formula; symmetry; system; theory; remark; result; expt.
LaNb2Ru3; P4/mmm; -; BEEF-vdW; -; electronic density of states near the Fermi level (within about 0.4 eV) 0.747 states/eV per atom; -
C2MgN2S2; No. 14; at the lattice parameters of C2HgN2S2; HSE06+D3(BJ); -; theoretical bandgap 4.04 eV; -
Mg5SSe4; Immm; +1.2% uniaxial strain along [010]; DFT (PBEsol); -; volume per atom 19.8 Å3/atom; -
NbCo2Zn; No. 225; -1.2% biaxial strain parallel to (001); r2SCAN+SOC; -; net magnetic moment μ 0.26 μB/atom; -
gallium orthophosphate; No. 216; -; AM05; -; "one-third of the trace of the high-frequency dielectric tensor 2.114; orientationally averaged refractive index in the long-wavelength limit 1.454; n_e − n_o 0.000"; "GaPO4 (P3121): electronic permittivity 2.57 (optical); GaPO4 (quartz type, P3121): refractive index 1.603 (at 589 nm)"
Zr4Cu3PdAl4; No. 10; -; EAM (force field); -; "polycrystalline shear wave velocity 2.324 km/s; Debye temperature (elastic) 303.7 K"; -
Mg2HgZn3Te6; No. 156; -; DFT (PBEsol); -; E_form -0.48 eV atom⁻¹; -
lithium hexafluorostannate; No. 162; at the lattice parameters of Li2PbF6; DFT (PBEsol); -; theoretical direct gap E_g,dir 5.189 eV; -
L12 VPt3; -; uniaxial [001] strain of +3%, laterally clamped; CHGNet 0.3.0 (machine-learned potential); -; lowest q = 0 optical phonon frequency ν_opt (minus sign if imaginary) 33.67 cm^-1; -
Ti2TaGe2Si4; No. 21; -; PBEsol+DMFT; -; "largest local d moment surviving at long times in the paramagnet 0.054 μB; largest instantaneous d-shell magnetic moment 1.629 μB; quasi-particle mass in units of the bare band mass 1.072"; -
scandium(III) telluride; No. 164; -; rev-vdW-DF2; -; E_form -1.22 eV atom⁻¹; -
Ca2BiSb2; No. 71; (100) biaxial strain, ε_∥ = +2.4%, ε_⊥ = 0; HSE06 hybrid DFT; without LO-TO splitting; highest phonon wavenumber at q = 0 (without LO–TO splitting) 167 cm^-1; -
InGa2AlAs4; No. 38; -; PET-MAD-S 1.6 (machine-learned potential); -; E_form -0.45 eV atom⁻¹; -
IrPtSn4; No. 123; -; SG4; -; "elastic constant C44 42.32 GPa; ν (Hill average) 0.353; polycrystalline P-wave velocity 4.013 km/s; polycrystalline shear wave velocity 1.913 km/s; Debye temperature (elastic) 229.9 K"; -
B1 magnesium telluride; -; +1.5% biaxial strain parallel to (111); PET-OMat-S+D3(BJ) (machine-learned potential); -; "total energy per atom referenced to zero strain 3.849 meV per atom; average in-plane stress (tensile positive) 1.579 GPa"; -
CrAlF6; R-3; -; HSE12s; without LO-TO splitting; highest phonon wavenumber at q = 0 (without LO–TO splitting) 711 cm^-1; -
LiHfPtIn; No. 216; -; DFT (PBEsol); -; electron effective mass 1.32 mₑ; -
MgLaGe2; No. 123; -; optPBE-vdW; -; Debye temperature (elastic) 282.8 K; -
In2Al3As5; No. 119; -; PET-MAD-S 1.6 (machine-learned potential); -; volume per atom 25.0 Å3/atom; -
Ag4Al3; Immm; +2% biaxial strain in the (001) plane; r2SCAN+SOC; -; electronic density of states near the Fermi level (within about 0.2 eV) 0.264 states/eV per atom; -
BaPdInSi2; I4mm; -; SevenNet-l3i5 (machine-learned potential); -; bulk modulus 61 GPa; -
SrPdF6; Fm-3m; +2% biaxial strain in the (001) plane; HSE06 hybrid DFT; without LO-TO splitting; highest phonon wavenumber at q = 0 (without LO–TO splitting) 620 cm^-1; -
Ta2GaC MAX phase; P63/mmc; -; r2SCAN meta-GGA; -; "ab-plane electron-phonon resistivity at 300 K 14.81 uOhm cm; phonon-limited electrical resistivity ρ_c at 300 K 53.23 uOhm cm; electron-phonon coupling parameter 0.450; electronic mean free path at T = 300 K 7.221 nm"; -
Ge2As2Te5; No. 164; -2.25% [11-20] uniaxial strain; vdW-DF2; -; "total energy per atom referenced to zero strain 1.155 meV per atom; stress along the uniaxial loading direction (positive for tension) -0.789 GPa"; -
Sn2TaNbO7; No. 8; -; r2SCAN meta-GGA; doubtful: two programs disagree under PBEsol; maximum distance from Sn to its first-shell neighbors 2.554 angstrom; -
CdMg2STe2; No. 21; -; DD-r2SCANH; -; theoretical direct gap E_g,dir 1.914 eV; -
Ti2Cu3Ga; No. 123; -; rVV10; doubtful; electronic density of states near the Fermi level (within about 0.2 eV) 0.775 states/eV per atom; -
calcium ferrite-type strontium indate; -; (001) biaxial strain, ε_∥ = +1.6%, ε_⊥ = 0; PBE0; -; theoretical direct gap E_g,dir 4.034 eV; unstrained SrIn2O4 (orthorhombic, Pnma): band gap 3.8 eV (powder, UV-vis diffuse reflectance)
Ca3InO; Pm-3m; -; rMS-RPBEl; -; volume per atom 24.3 Å3/atom; -
indium monosulfide; No. 58; +1% biaxial strain parallel to (001); HSE06 hybrid DFT; -; theoretical direct gap E_g,dir 2.490 eV; unstrained InS (Pnnm): smallest direct gap 2.45 eV (single crystal, 290 K, electroreflectance)
SrCa3Ag8; No. 8; -; DFT-LDA; -; "electronic density of states near the Fermi level (within about 0.4 eV) 0.380 states/eV per atom; enthalpy of mixing ΔH_mix from the Imma end members CaAg2 and SrAg2 5.512 meV per atom"; -
tetranickel nitride; No. 221; -0.8% biaxial strain parallel to (001); OFR2; -; net magnetic moment μ 0.27 μB/atom; -